orthorhombic IrF6: theory against experiment

Formation energy. In the lab it is -580 kJ/mol, or -0.859 eV/atom (formation enthalpy, orthorhombic). Calculations give -1.646 eV/atom with r2SCAN+rVV10.

Volume. Experiment gives 14.22 Å³/atom (diffraction). Calculations give 13.22 Å³/atom with r2SCAN+rVV10.